DFT results

- platinum monosulfide (No. 84), nickel at the platinum position (site 3 of 3), 1 of 16 replaced: MN12-SX calculated widest band gap in the vicinity of the Fermi level 1.396 eV, calculated energy separation between the highest filled and lowest empty states 1.396 eV; vs lab value: undoped PtS (P42/mmc): band gap = 0.64 eV (thermal gap)
- chalcopyrite AgAlSe2 (I-42d): mBJ calculated widest band gap in the vicinity of the Fermi level 2.343 eV, calculated energy separation between the highest filled and lowest empty states 2.343 eV; vs lab value: band gap = 2.55 eV
- NpN (Fm-3m), (001) surface, 14.4 Å film: DFT-LDA (remark: doubtful: differences from other cells or methods may come from unequal k-meshes, smearings or other settings) highest spin moment of any atom 2.683 μB
- Br$_{6}$K$_{2}$S (No. 225): PBEsol+D3(BJ) heat of formation -1.32 eV/atom
- CaLa$_{2}$NSb (No. 123), neutral vacancy on the calcium sublattice, 30-atom host supercell: GAM N(E) within ~0.4 eV of E$_{F}$ 0.966 states/eV per atom
- CaIn$_{4}$Mg$_{6}$ (No. 187), neutral vacancy on the indium sublattice (6-fold site), 33-atom host supercell: r2SCAN+SOC N(E) within ~0.4 eV of E$_{F}$ 0.341 states/eV per atom
- ClH$_{2}$LuO$_{2}$ (No. 11): DD-PBE0 calculated widest band gap in the vicinity of the Fermi level 7.682 eV, calculated energy separation between the highest filled and lowest empty states 7.682 eV
- Al$_{7}$N$_{4}$P$_{3}$ (No. 8), oxygen at the phosphorus position (site 3 of 3), 1 of 6 replaced: DFT-LDA (remark: doubtful: it includes the strain energy of another functional's geometry) ΔE$_{sub}$ -3.78 eV
- NbSc$_{2}$Si$_{2}$ (No. 127), zirconium at the niobium position, 1 of 6 replaced: DFT (PBEsol) ΔE$_{sub}$ -0.20 eV
- Ta$_{3}$W$_{4}$(1 0 1) slab (No. 139), 9.5 Å thin film: EAM (force field) E$_{surf}$ 2.70 J/m²
- Sn5Ge5Si6 (Cm), Sb substituting for Ge (site 2 of 5), 20% Sb: DFT (r2SCAN) lattice parameter a 28.41 Å, b 4.237 Å, c 7.177 Å, avg. dopant–NN distance (4 neighbors) 2.677 Å, per-atom volume change ΔV/V$_{0}$ 3.582 %
- InIr(1 0 0) slab (No. 12), 6.5 Å thin film: DFT-LDA (remark: doubtful: the cells may differ in a second way, such as a distortion that only some of them made, so their differences needn't come from the stated change) work function 4.24 eV